{"compound": "triclinic NaTl23Cu7MoBr48", "space_group": "P-1, triclinic", "method": "PBE0", "band gap by PBE0 [eV]": 0.99}
{"compound": "Rb12AuU5Br36", "space_group": "P-1", "method": "r2SCAN+U", "density [g/cm³]": 4.36, "energy above competing phases [meV/atom]": 12}
{"compound": "trigonal magnesium tantalate", "space_group": "P321, trigonal", "measured": "MgTa2O6 (P42/mnm): bulk modulus = 205.8 GPa (powder, high-pressure synchrotron X-ray diffraction)", "method": "r2SCAN", "bulk modulus [GPa]": 208}
{"compound": "YThO3I", "space_group": "P-3m1", "method": "HSE06", "theoretical band gap [eV]": 3.6}
{"compound": "Cs4Li4Cu2Ga2Se5S3", "space_group": "P2", "system": "(110) surface", "method": "r2SCAN", "surface energy [J/m²]": 0.4}
{"compound": "trigonal Ir7N2", "space_group": "P-3m1, trigonal", "method": "r2SCAN+rVV10", "theoretical band gap [eV]": 0.0}
{"compound": "orthorhombic LaSm2SbO7", "space_group": "Cmcm, orthorhombic", "method": "r2SCAN", "remark": "4f levels left out", "theoretical band gap [eV]": 3.7}
{"compound": "tetragonal GeSeS", "space_group": "P4_2/nmc, tetragonal", "measured": "GeSeS (α): density = 4 g/cm³", "method": "r2SCAN", "density [g/cm³]": 3.92, "energy above competing phases [meV/atom]": 62, "cohesive energy [eV/atom]": 3.40}